rock-salt SrTe [Fm-3m], +2.4% biaxial strain in the (110) plane, other dimensions held; GW (G0W0@PBE); calculated band gap 2.82 eV; vs experimental value: unstrained SrTe (Fm-3m): smallest direct gap 3.6 eV (optical spectroscopy)